First-principles data

Fe2Mn3Pt (space group P-3m1, #164), -2.4% equibiaxial strain in (0001) | DFT (LDA) | net magnetic moment μ 1.8 μ_B/atom
VMoBr6 (space group R-3, #148) | DFT-HSE06 | net magnetic moment μ 0.6 μ_B/atom
CrSI (space group Pmmn, #59) | rev-vdW-DF2 | net magnetic moment μ 1.0 μ_B/atom
La2FeGe4 (space group Amm2, #38) | AM05+U | net magnetic moment μ 0.2 μ_B/atom
Mn4SnSe8 (space group R-3m, #166), ferromagnetic (10-10) sheets with alternating magnetization | DFT-HSE06 | net magnetic moment μ 0.1 μ_B/atom
ZrCrIr6 (space group P4/mmm, #123) | r2SCAN+SOC | net magnetic moment μ 0.2 μ_B/atom
KErO2 (space group R-3m, #166) | DFT-PBEsol | net magnetic moment μ 0.8 μ_B/atom
CoPd5 (space group P-6m2), +1.6% biaxial strain in the (0001) plane, other dimensions held | MVS | net magnetic moment μ 0.6 μ_B/atom
MoCo7 (space group Pmmm, #47) | DFT-PBEsol | net magnetic moment μ 1.1 μ_B/atom
Ag2FeSiS4 (space group Pc, #7), parallel spin configuration | DFT (LDA) | net magnetic moment μ 0.5 μ_B/atom
nickel titanium oxide (NiTiO3) (space group Pnma, #62) | AK13 | net magnetic moment μ 0.4 μ_B/atom; vs lab value: NiTiO3 (R-3): saturation moment per atom = 0.446 μB (in a saturating field, 1.5 K, pulsed-field magnetisation)
CoRhNi10 (space group I4/mmm, #139), shear strain of +0.75% between the [001] and [110] directions | DFT-r2SCAN | net magnetic moment μ 0.9 μ_B/atom
AgCo4 (space group I4/m, #87) | DFT-PBEsol | net magnetic moment μ 1.3 μ_B/atom
Fe4SnC2Se (space group P-6m2, #187) | PBEsol+SOC | net magnetic moment μ 0.6 μ_B/atom
FePt3Mg2 (space group P4/mmm, #123) | DFT (LDA) | net magnetic moment μ 0.6 μ_B/atom
Ni5FeCo4 (space group P4/mmm, #123), at the lattice parameters of Mn5FeCo4 | rVV10 | net magnetic moment μ 1.3 μ_B/atom
Sc2MnCo3 (space group Cmmm) | optB88-vdW | net magnetic moment μ 0.8 μ_B/atom
CsGdSeS (space group P2/m) | DFT-r2SCAN | net magnetic moment μ 1.8 μ_B/atom
FeMo (space group P4/nmm) | DFT-HSE06 (remark: not the ground state) | net magnetic moment μ 1.3 μ_B/atom
FeTe (space group P63/mmc) | r2SCAN+SOC | net magnetic moment μ 1.4 μ_B/atom
YMnFeGe2 (space group I-4m2), +1.5% biaxial strain in the (001) plane, other dimensions held | DFT-HSE06 | net magnetic moment μ 1.2 μ_B/atom
UFe2P2 (space group P4/nmm, #129) | DFT-PBEsol (remark: doubtful) | net magnetic moment μ 0.0 μ_B/atom
Ni5CoCu4Bi2 (space group Cm, #8) | DFT-r2SCAN (remark: doubtful: it relaxed to a cell whose proportions differ from the given one's by over 8%) | net magnetic moment μ 0.3 μ_B/atom
Hf2ZrMoO8 (space group P-42m) | DFT-r2SCAN | net magnetic moment μ 0.2 μ_B/atom